Computed values

Compound, Symmetry, Case, lab value, Functional, Remark, Result
Al2In2NP3, Pmm2, -, -, HSE06, -, calculated minimum direct energy gap 0.909 eV
rhombohedral BiBaO3, -, -, volume = 16.58 Å³/atom (diffraction), vdW-DF2, -, atomic volume 18.1 Å³/atom
ordered Cs0.5Rb0.5AuO2, Amm2, under 2 GPa pressure, -, SevenNet-0 (machine-learned potential), -, atomic volume 22.4 Å³/atom
Zn4PtAu2, R-3m, -, -, PBEsol, -, formation energy per atom -0.29 eV/atom
ordered AuSn0.5Ge0.5Te2, Fmm2, -, -, optB88-vdW, -, electronic density of states near the Fermi level (within about 0.2 eV) 0.287 states/eV per atom
Pd2ScZn2, C2/m, -, -, HSE12, -, electronic density of states near the Fermi level (within about 0.2 eV) 0.261 states/eV per atom
LaSc3S4, Pm-3m, -, -, MACE-MPA-0 (machine-learned potential), without LO-TO splitting, top zone-centre optical mode 344 cm⁻¹
NbW2, Cmcm, "(100) plane strained biaxially by +2.4%, remaining dimensions unchanged", -, r²SCAN, -, lowest optical phonon frequency at Γ (imaginary shown as negative) 116.5 cm⁻¹
PbGe2Si3N8, R-3m, -, -, LDA, without LO-TO splitting, top zone-centre optical mode 853 cm⁻¹
Pt2Pd3Mg, P-3m1, -, -, rSCAN, -, electronic density of states near the Fermi level (within about 0.2 eV) 0.825 states/eV per atom
YLi2RbCl6, R-3, +5.4% [0001]/[1-100] shear strain, -, WC, -, calculated E_gap 5.18 eV
TaRh2, Cmcm, -3.6% biaxial strain in the (010) plane, -, LDA, -, electronic density of states near the Fermi level (within about 0.2 eV) 0.679 states/eV per atom; energy difference ΔE with respect to the unstrained lattice 51.63 meV atom⁻¹; half-trace of the in-plane stress tensor (compression negative) -16.12 GPa
B5N3As2, Imm2, -, -, PBEsol+SOC, -, electronic density of states near the Fermi level (within about 0.2 eV) 0.042 states/eV per atom
Al4NiCo, P4/mmm, -, -, PET-OMat-S (machine-learned potential), -, highest zone-center phonon frequency of the computed cell 326.8 cm⁻¹; mixing enthalpy with respect to Fm-3m CoAl2 and Fm-3m NiAl2 -0.986 meV atom⁻¹
W2TiTa, P2/m, -, -, PBEsol, -, lowest optical phonon frequency at Γ (imaginary shown as negative) 125.2 cm⁻¹; EPC constant λ 0.665; electron MFP at room temperature 4.511 nm
Al2AuAgO4, P-6m2, uniaxial strain ∥ [0001]: +2%, -, HSE06, -, calculated E_gap 1.39 eV
Zn2PdBa, R-3m, with the lattice vectors of BaCuZn2, -, OFR2, -, electronic density of states near the Fermi level (within about 0.2 eV) 0.646 states/eV per atom; average vF 4.646 10⁵ m/s
Nb2RuAl3, P63/mmc, -, -, r²SCAN, -, formation energy per atom -0.54 eV/atom
MgTiRhGa, F-43m, -, -, mTASK, -, effective mass of electrons 1.77 m_e
YCuSn, P63mc, -, -, r²SCAN, -, formation energy per atom -0.69 eV/atom
CdO, I4/m, uniaxial strain ∥ [100]: +1.2%, "unstrained CdO (rocksalt, Fm-3m): highest zone-centre phonon = 262 cm⁻¹ (infrared measurements)", r²SCAN, without LO-TO splitting, top zone-centre optical mode 554 cm⁻¹
LaInSi2, P-3m1, -, -, HSE12, -, electronic density of states near the Fermi level (within about 0.4 eV) 0.222 states/eV per atom
ordered Hf0.75Ti0.25RhP, P-43m, with the lattice vectors of Hf3TiRh4As4, -, HSE06, without LO-TO splitting, top zone-centre optical mode 289 cm⁻¹
AlGa4N4As, R3m, -, -, PBEsol, -, lowest optical phonon frequency at Γ (imaginary shown as negative) 40.70 cm⁻¹